Simulation summary

Within GGA-PBEsol, Ba4LiO12Ta3 [No. 229] is found to have a computed maximum gap around the Fermi energy of 2.865 eV and a computed occupied-unoccupied gap of 2.865 eV.
The neutral V_Te defect (site 8 of 10) in Nb3Te5 [No. 1] (32-atom supercell) was studied in HISS (remark: doubtful), where its computed maximum gap around the Fermi energy equals 0.284 eV and its computed occupied-unoccupied gap equals 0.284 eV.
Within HSE06, the Si_In defect (next to 1 As and 3 P) in AsGa2In2P3 [No. 8] (x_Si = 25%) is found to have a computed maximum gap around the Fermi energy of 1.293 eV and a computed occupied-unoccupied gap of 0.000 eV.
Within r²SCAN+rVV10, the neutral V_Ga defect in AlAs4GaIn2 [No. 115] (32-atom supercell) is found to have a computed maximum gap around the Fermi energy of 0.758 eV and a computed occupied-unoccupied gap of 0.000 eV.
Within HSE12s, the Zn_Ni defect in Ba3NiO4 [No. 167] (site fraction 1/4) is found to have a computed maximum gap around the Fermi energy of 3.781 eV, a computed occupied-unoccupied gap of 3.781 eV, a total spin moment per cell of 6 μB and a maximum site-projected spin moment of 1.656 μB.
Within r²SCAN50, stannite-type CdCu2SnTe4 (remark: doubtful) is found to have a computed maximum gap around the Fermi energy of 2.803 eV.
Within HSE06, the Nb_Hf defect in a sheet of HfS2 (site fraction 1/16) (remark: doubtful) is found to have a computed maximum gap around the Fermi energy of 0.820 eV and a computed occupied-unoccupied gap of 0.820 eV.
zincblende BP [No. 216] was studied in GGA-PBEsol, where its computed maximum gap around the Fermi energy equals 1.110 eV and its computed occupied-unoccupied gap equals 1.110 eV. Experiment gives BP (F-43m) a band gap of 2.1 eV (zincblende, 300 K).
Cr substituting for Si in β-Y2Si2O7 [C2/m] (10% Cr) was studied in HSE06, where its computed maximum gap around the Fermi energy equals 4.149 eV, its computed occupied-unoccupied gap equals 4.149 eV, its total spin moment per cell equals 2 μB and its maximum site-projected spin moment equals 1.617 μB.
Within HSE06, the neutral V_In defect in ordered In0.25Al0.75P [No. 115] (64-atom supercell) is found to have a computed maximum gap around the Fermi energy of 0.930 eV, a total spin moment per cell of 1 μB and a maximum site-projected spin moment of 0.093 μB.
Within HSE06, the F_O defect (2-fold site) in IO3Rb [No. 31] (site fraction 1/24) is found to have a computed maximum gap around the Fermi energy of 1.844 eV, a computed occupied-unoccupied gap of 1.844 eV, a total spin moment per cell of 1 μB and a maximum site-projected spin moment of 0.161 μB. Experimentally, undoped IO3Rb (R3m) has a band gap of 4.0 eV (powder).
Within HSE06+D3(BJ), a neutral Se interstitial in Bi2Sb2Se3Te3 [C2/m] (30-atom cell) is found to have a computed maximum gap around the Fermi energy of 0.622 eV and a computed occupied-unoccupied gap of 0.622 eV.
Within PBEsol0, the B_Ga defect in AlGa2In3Sb6 [No. 115] (site fraction 1/4) is found to have a computed maximum gap around the Fermi energy of 0.911 eV and a computed occupied-unoccupied gap of 0.911 eV.
Within r²SCAN+rVV10, the Co_Cu defect in Al2Cu2SSe3 [No. 5] (x_Co = 8.33%) is found to have a computed maximum gap around the Fermi energy of 0.989 eV and a computed occupied-unoccupied gap of 0.989 eV.
The Sr_Ba defect in BaCrO4 [No. 141] (site fraction 1/6) was studied in TPSSh, where its computed maximum gap around the Fermi energy equals 3.319 eV and its computed occupied-unoccupied gap equals 3.319 eV. Measurements on undoped BaCrO4 (Pnma) find a band gap of 2.63 eV (powder, UV-visible diffuse reflectance).
The Cd_In defect in Bi3InSe6 [No. 36] (site fraction 1/4) was studied in HSE06, where its computed maximum gap around the Fermi energy equals 1.219 eV and its computed occupied-unoccupied gap equals 0.000 eV. Experiment gives Bi1.5In0.5Se3 (alloy, R-3m) a band gap of 0.6 eV (film, optical).
Within HSE06, a neutral P vacancy in AsP3 [R3] (36-atom cell) is found to have a computed maximum gap around the Fermi energy of 0.832 eV, a computed occupied-unoccupied gap of 0.832 eV, a total spin moment per cell of 1 μB and a maximum site-projected spin moment of 0.317 μB.
Within HSE06, Hg substituting for In in InN [F-43m] (1 in 16) is found to have a computed maximum gap around the Fermi energy of 0.274 eV and a computed occupied-unoccupied gap of 0.000 eV. Measurements on undoped InN (zincblende, F-43m) find a band gap of 0.61 eV (direct).
CuInTe2 [I-42d] was studied in HSE06, where its computed maximum gap around the Fermi energy equals 1.081 eV and its computed occupied-unoccupied gap equals 1.081 eV. Experimentally, it has a band gap of 1.0 eV.
Within GGA-PBEsol, Be substituting for Si (site 1 of 2) in 4H-SiC [P63mc] (1 in 36) (remark: doubtful: the cell isn't fully relaxed) is found to have a computed maximum gap around the Fermi energy of 1.947 eV and a computed occupied-unoccupied gap of 0.000 eV. When undoped SiC (4H, P63mc) is measured, the band gap is 3.3 eV (indirect).
Within r²SCAN+SOC, the Ni_Ge defect in beta-Ge3N4 [No. 176] (x_Ni = 16.7%) (remark: doubtful: the moment doesn't fit the electron count, so bands are partly filled on this k-mesh) is found to have a computed maximum gap around the Fermi energy of 0.387 eV and a computed occupied-unoccupied gap of 0.000 eV.
Within RS-DDH, the neutral Ta_Sc defect in O4ScTa [No. 10] (24-atom supercell) (remark: doubtful: the moment doesn't fit the electron count, so bands are partly filled on this k-mesh) is found to have a computed maximum gap around the Fermi energy of 4.153 eV, a computed occupied-unoccupied gap of 0.000 eV, a total spin moment per cell of 0.750 μB and a maximum site-projected spin moment of 0.606 μB.
F6MgRb2Zn [No. 123] was studied in GW (G0W0 from HSE06), where its computed maximum gap around the Fermi energy equals 10.19 eV and its computed occupied-unoccupied gap equals 10.19 eV.
Ba substituting for La in LaAlO3 [I4/mcm] (12.5% Ba) was studied in vdW-DF, where its computed maximum gap around the Fermi energy equals 3.949 eV and its computed occupied-unoccupied gap equals 0.000 eV. Experiment gives undoped LaAlO3 (perovskite, R-3c) a band gap of 5.6 eV.
Ni4Sb4TiZr2 [No. 121] was studied in DD-RSH-CAM, where its computed maximum gap around the Fermi energy equals 0.367 eV and its computed occupied-unoccupied gap equals 0.367 eV.
Within GGA-PBEsol, Br substituting for Se (3-fold site) in a sheet of As2Se3 (1 in 27) is found to have a computed maximum gap around the Fermi energy of 0.663 eV and a computed occupied-unoccupied gap of 0.000 eV.
Within DD-RSH-CAM, LiMoS2 [P-1] is found to have a computed maximum gap around the Fermi energy of 1.630 eV and a computed occupied-unoccupied gap of 1.630 eV.
Within HISS, FeTeTi [No. 216] is found to have a computed maximum gap around the Fermi energy of 1.967 eV and a computed occupied-unoccupied gap of 1.967 eV.
Within r²SCANh, the P_N defect (next to 2 Si and 2 Sn) in GeN8Si2Sn3 [No. 160] (site fraction 1/16) (remark: doubtful) is found to have a computed maximum gap around the Fermi energy of 0.567 eV and a computed occupied-unoccupied gap of 0.567 eV.
The Cl_Se defect (6-fold site) in K2PbSe4Zr [No. 10] (site fraction 1/16) was studied in revM06 (remark: doubtful: a hybrid seldom loses a moment, so this one has probably kept a false state from its start), where its computed maximum gap around the Fermi energy equals 1.797 eV, its computed occupied-unoccupied gap equals 0.000 eV, its total spin moment per cell equals 0.000 μB and its maximum site-projected spin moment equals 0.000 μB.
Within RS-DDH, the neutral Ga_In defect (site 1 of 2) in ordered In0.6Ga0.4N [No. 44] (30-atom supercell) is found to have a computed maximum gap around the Fermi energy of 1.117 eV and a computed occupied-unoccupied gap of 1.117 eV.
Within HSE06, the S_Te defect in HgSe3TeZn3 [No. 156] (site fraction 1/4) is found to have a computed maximum gap around the Fermi energy of 0.613 eV and a computed occupied-unoccupied gap of 0.613 eV.